Au2CuIn [I4/mmm] by PET-OMAD-S (machine-learned potential) => volume per atom 17 A^3/atom
Cu6NbVTe8 [P-4m2] by HSE06 => theoretical lowest direct band-gap energy E_dir 1.474 eV
ZrFe2Sn [Fm-3m] by WC => bulk modulus B_0 190 GPa
Ga6Te2Se3S [P3m1] by r2SCAN+D3(BJ) => minimum optical phonon frequency ω_min at the Γ point (imaginary modes negative) 11.94 cm^-1
Ag12CuIn3 [P4/mmm] by PET-OMAD-S (machine-learned potential) => volume per atom 17 A^3/atom
La3Ni2O6 (La-326) [I4/mmm], -1.2% isotropic strain within the (001) plane by r2SCAN => volume per atom 13 A^3/atom; vs expt.: unstrained La3Ni2O6 (I4/mmm): volume 13.83 Å³/atom (298 K, diffraction)
Cs2SCl4Br2 [I4/mmm] by HSE06 => elastic stiffness constant C13 6.08 GPa, elastic stiffness constant C33 13.07 GPa, elastic stiffness constant C44 5.71 GPa, isotropic Poisson ratio (VRH) 0.262, isotropic aggregate V_P 2.219 km s⁻¹, transverse elastic wave velocity in the polycrystal 1.261 km s⁻¹
Sb4SeSTe4 [Pm] by sX-LDA => theoretical lowest direct band-gap energy E_dir 0.308 eV